Simulation summary

We ran r2SCAN on CaYPd₂P₂ (P3̄m1) and found that its volume per atom is 19.3 Å³ per atom.
When K₄IrO₅ (I4) is calculated with r2SCAN, the volume per atom is 17.4 Å³ per atom.
When Cs₄YbSn₃Se₉ (R3) is calculated with r2SCAN+rVV10, the volume per atom is 33.5 Å³ per atom.
We ran r2SCAN+rVV10 on C₂₇H₂₉NO₆S (P1) and found that its volume per atom is 9.0 Å³ per atom.
We ran r2SCAN+U on YMo₂F₁₁ (Ibam) and found that its volume per atom is 13.8 Å³ per atom.
In the lab, C10H12S4 (P-1) shows a volume of 11.24 Å³/atom (293 K, diffraction). We ran r2SCAN+rVV10 on C₁₀H₁₂S₄ (P1̄) and found that its volume per atom is 10.5 Å³ per atom.
We ran r2SCAN on CeNbN3 (P21/m) and found that its volume per atom is 15.6 Å³ per atom.
When SrZrN₂ (I4̄2d) is calculated with r2SCAN, the volume per atom is 17.8 Å³ per atom.
When SrVTeO₆ (P3̄1c) is calculated with r2SCAN, the volume per atom is 13.7 Å³ per atom.
We ran r2SCAN on K3NaO(NO2)2 (Immm) and found that its volume per atom is 17.9 Å³ per atom.
When Rb₃PbZn₂F₉ (P3̄m1) is calculated with r2SCAN, the volume per atom is 16.1 Å³ per atom.
When Na₂Zn₃ScF₁₂ (R3̄m) is calculated with r2SCAN, the volume per atom is 15.9 Å³ per atom.
When AcMnCuH₆ (P6̄m2) is calculated with r2SCAN, the volume per atom is 9.7 Å³ per atom.
When EuBr₂·H₂O (Pnma) is calculated with r2SCAN, the volume per atom is 18.6 Å³ per atom.
When Sr₂GaSnSe₅ (Cmc2₁) is calculated with r2SCAN+rVV10, the volume per atom is 26.5 Å³ per atom.
When SrCo₄B₄ (P4₂/n) is calculated with r2SCAN, the volume per atom is 10.5 Å³ per atom.
When TiCrMn (Amm2) is calculated with r2SCAN, the volume per atom is 13.7 Å³ per atom.
We ran r2SCAN on BaLa5 (P4/mmm) and found that its volume per atom is 41.0 Å³ per atom.
We ran r2SCAN on Rh₄ZnSi₂ (P4/mmm) and found that its volume per atom is 13.5 Å³ per atom.
We ran r2SCAN on MgHfO3 (Cmcm) and found that its volume per atom is 11.8 Å³ per atom.
We ran r2SCAN on FrK5F6 (C2/m) and found that its volume per atom is 20.6 Å³ per atom.
When AuGaSn (Cmc21) is calculated with r2SCAN, the volume per atom is 21.2 Å³ per atom.
We ran r2SCAN on Ti₂FeNi (Fm3̄m) and found that its volume per atom is 13.3 Å³ per atom.
When Mo₂Cr₄Ga₃C₃ (C2/c) is calculated with r2SCAN, the volume per atom is 12.0 Å³ per atom.
When Tl3Ag(SeO4)2 (P-3m1) is calculated with r2SCAN, the volume per atom is 17.1 Å³ per atom.
When NaLiUS₃ (P2₁/m) is calculated with r2SCAN, the volume per atom is 22.1 Å³ per atom.
When La₂Cu₁₅Zn₂ (R3̄m) is calculated with r2SCAN, the volume per atom is 14.2 Å³ per atom.
When Mo₂Rh₉Ir (P1̄) is calculated with r2SCAN, the volume per atom is 14.0 Å³ per atom.
Measurements on Cr2B3 (Cmcm) find a volume of 8.10 Å³/atom (diffraction). When Cr2B3 (Cmcm) is calculated with r2SCAN, the volume per atom is 8.0 Å³ per atom.
When Mn6Ni16Si7 (Fm-3m) is measured, the volume is 11.96 Å³/atom (diffraction). We ran r2SCAN on Mn₆Ni₁₆Si₇ (Fm3̄m) and found that its volume per atom is 11.6 Å³ per atom.
We ran r2SCAN on AlTiN₂ (P4/mmm) and found that its volume per atom is 9.0 Å³ per atom.
We ran r2SCAN on W₅RhIr₆ (Immm) and found that its volume per atom is 14.7 Å³ per atom.